Computed values

With r²SCAN, we obtain for Zn3Mg4O7 in R-3m, rhombohedral ((0001) biaxial strain, ε = +2.4%) a calculated band gap of 2.56 eV.

With SevenNet-l3i5 (machine-learned potential), we obtain for sodium bismuth sulfide (NaBiS2) in R-3m, rhombohedral a lowest zone-center optical phonon frequency (negative if imaginary) of 75.78 cm-1.

Calculations on ordered WS0.5Se1.5 in P-6m2, hexagonal (-3% uniaxial deformation along [11-20], cell otherwise fixed) with LDA yield an E(ε) − E(0) of 12.89 meV per atom and a stress along the uniaxial loading direction (positive for tension) of -7.716 GPa.

Calculations on ordered W0.75Mo0.25Se2 in Pmm2, orthorhombic with GFN1-xTB (tight binding) yield a calculated minimum direct band gap of 1.412 eV.

Calculations on ordered MgS0.5Se0.5 in P-4m2, tetragonal (+1.6% uniaxial deformation along [001], cell otherwise fixed) with GGA-PBEsol yield an E(ε) − E(0) of 1.193 meV per atom and a stress along the uniaxial loading direction (positive for tension) of 1.015 GPa.

Calculations on tetragonal potassium chromium trifluoride with vdW-DF-C09 yield a cell volume per atom of 13.9 Å^3/atom. Measurements on KCrF3 (I4/mcm) find a volume of 14.69 Å³/atom (diffraction).

With WC, we obtain for CaMg2Bi2 in P-3m1 (+1% biaxial strain in the (0001) plane) (remark: without LO-TO splitting) a highest-frequency Γ mode without LO–TO splitting of 231 cm-1.

With revTPSS, we obtain for SnHfO4 in P-4m2, tetragonal (at a pressure of 3 GPa) a cell volume per atom of 11.1 Å^3/atom.

With MACE-MPA-0+D3(BJ) (machine-learned potential), we obtain for GaIn2ScO6 in R3, rhombohedral a cell volume per atom of 11.9 Å^3/atom.

Calculations on Sn2W in P6_222, hexagonal with r²SCAN yield a lowest zone-center optical phonon frequency (negative if imaginary) of 80.85 cm-1.

Calculations on NbZrHf4N6 in P3m1, trigonal with PET-OMat-S (machine-learned potential) yield a VRH shear modulus G of 133.3 GPa, a Young's modulus (Voigt–Reuss–Hill average) of 340.2 GPa, an elastic constant C11 of 422.9 GPa, an elastic constant C12 of 156.9 GPa, an elastic constant C13 of 185.9 GPa and an elastic constant C33 of 376.8 GPa.

Calculations on ordered Sn0.5Ge0.5Se0.5Te0.5 in Pm, monoclinic (+3.6% [100]/[010] shear strain) with HSE06@PBE yield a calculated minimum direct band gap of 0.972 eV.

With PET-MAD-S 1.6 (machine-learned potential), we obtain for GaIn2NAs2 in Imm2, orthorhombic a B_0 of 79 GPa.

Calculations on magnesium titanate (MgTiO3) in C2/m, monoclinic with GGA-PBE yield a hole effective mass (harmonic mean over directions) of 2.253 m_e.

Calculations on manganese disulfide (MnS2) in Fd-3m, cubic with PET-OMat-S (machine-learned potential) (remark: doubtful: it includes the strain energy of another functional's geometry) yield a heat of formation of -0.57 eV atom⁻¹. Measurements on MnS2 (hauserite, Pa-3) find a formation enthalpy of -223.8 kJ/mol (298.15 K).

Calculations on zinc-blende manganese mononitride in F-43m, cubic with GGA-PBEsol yield an average Fermi velocity of 1.374 10⁵ m/s.

Calculations on InAg2 in P6_3/mmc, hexagonal (at a pressure of 10 GPa) with GGA-PBE yield a cell volume per atom of 17.8 Å^3/atom.

Calculations on MgGeC2N4 in C2/m, monoclinic (at the lattice parameters of MgSnC2N4) with HSE06@PBE yield a calculated band gap of 1.78 eV.

Calculations on EuSr in Cmmm, orthorhombic (+3% [010]/[001] shear strain) with r²SCAN yield a total magnetic moment per atom of 0.00 μB/atom.

Calculations on NaFeAs in P4/nmm with PET-OMat-S (machine-learned potential) (remark: without LO-TO splitting) yield a highest-frequency Γ mode without LO–TO splitting of 276 cm-1. Experimentally, it has a highest zone-centre phonon of 281 cm⁻¹ (single crystal, polarised Raman scattering).

With rev-vdW-DF2, we obtain for boron arsenide (BAs) in Fmm2, orthorhombic a D_calc of 3.736 g/cc, a mean NN distance of 1.957 Å, a lattice parameter a of 3.396 Å, a lattice constant c of 5.865 Å and an avg. NN distance at the As site (3 neighbors) of 1.958 Å. Experimentally, BAs (zincblende, F-43m) has a density of 5.22 g/cm³ (300 K).

With GGA-PBEsol, we obtain for 3C-silicon carbide in F-43m, cubic ((001) biaxial strain, ε = +3%) a low-frequency dielectric constant of 10.7. Experiment gives unstrained SiC (3C, F-43m) a static permittivity of 10.

With GGA-PBE, we obtain for V2FeAuO7 in C2, monoclinic ((001) biaxial strain, ε = +1.5%) a total magnetic moment per atom of 0.45 μB/atom.

With PET-OMat-S (machine-learned potential), we obtain for Mg3HgSeTe3 in R3m an elastic constant C44 of 10.74 GPa.

Calculations on NiRu in P4/mmm, tetragonal (+4.5% [001]/[100] shear strain) with GGA-PBEsol yield an electronic density of states near the Fermi level (within about 0.2 eV) of 1.368 states/eV per atom, an average Fermi velocity of 3.691 10⁵ m/s, an E(ε) − E(0) of 14.74 meV per atom and a shear stress of 8.843 GPa.

Calculations on a freestanding sheet of molybdenum disulfide (MoS2) (biaxial strain ε_∥ = +2.4%) with GFN1-xTB (tight binding) yield an E(ε) − E(0) of 11.71 meV per atom and an average in-plane stress (tensile positive) of 2.405 N/m.

Calculations on NiVSi in F-43m, cubic with SevenNet-l3i5 (machine-learned potential) yield a lowest zone-center optical phonon frequency (negative if imaginary) of 282.9 cm-1.

With GGA-PBE, we obtain for a sheet of CoWS2Br2 (remark: doubtful) a total magnetic moment per atom of 0.17 μB/atom.

Calculations on tin disulfide (SnS2) in P6_3/mmc, hexagonal with RPBE (remark: doubtful: it includes the strain energy of another functional's geometry) yield a heat of formation of 0.03 eV atom⁻¹. Measurements on SnS2 (hexagonal, P-3m1) find a formation enthalpy of -153.6 kJ/mol, or -0.5307 eV/atom (298.15 K).

Calculations on ordered InGa0.5Al0.5O3 in Cm, monoclinic ((100) biaxial strain, ε_∥ = -3.6%, ε_⊥ = 0) with mBJ yield a conduction-band effective mass of 0.37 m_e.

Calculations on SnAg2Au in Fm-3m, cubic with GGA-PBE (remark: without LO-TO splitting) yield a highest-frequency Γ mode without LO–TO splitting of 116 cm-1.

With HSE06@PBE, we obtain for K2CO3 in P63/mmc (-3% uniaxial strain along [0001]) a calculated minimum direct band gap of 5.209 eV.